Crystal & Symmetry & System & Functional & Remark & V/N [Å³/atom] & experiment \\
\hline
wurtzite zinc(II) selenide & No. 186 & P = 0.5 GPa & DFT (PBE) & - & 23.4 & ZnSe (P63mc) at ambient pressure: volume = 22.39 Å³/atom (diffraction) \\
B$_{3}$N$_{2}$As & No. 119 & - & DFT (PBEsol) & - & 8.1 & - \\
rhombohedral barium titanium oxide & - & +0.5% (0001) biaxial strain & rigid-ion Morse (force field) & doubtful & 12.9 & unstrained BaTiO3 (R3m): volume = 12.83 Å³/atom (diffraction) \\
B2NAs & P-4m2 & -1% biaxial strain in the (001) plane & DFT (r2SCAN) & - & 9.4 & - \\
zincblende aluminum antimonide & - & P = 0.5 GPa & PET-OMAD-S (machine-learned potential) & - & 28.8 & AlSb (F-43m) at ambient pressure: volume = 28.86 Å³/atom (diffraction) \\
Zr3Al & Pm-3m & - & DFT (PBE) & - & 21.0 & volume = 21.18 Å³/atom (diffraction) \\
hcp elemental silver & No. 194 & +0.5% (0001) biaxial strain & DFT (r2SCAN) & - & 17.4 & unstrained Ag (P63/mmc): volume = 17.81 Å³/atom (diffraction) \\
h-scandium mononitride & - & - & DFT (PBEsol) & - & 13.2 & ScN (Fm-3m): volume = 11.46 Å³/atom (diffraction) \\
half-Heusler TiNiGe & - & - & DFT (LDA) & - & 14.2 & - \\
Zr$_{2}$Ni & No. 140 & - & DFT (PBE) & - & 18.4 & volume = 18.47 Å³/atom (diffraction) \\
B2 AuMg & No. 221 & - & PET-OMAD-S (machine-learned potential) & - & 17.2 & volume = 17.48 Å³/atom (diffraction) \\
ordered Sc$_{0.5}$Ga$_{0.5}$N & No. 156 & +1% (0001) biaxial strain & DFT (PBEsol) & - & 12.8 & - \\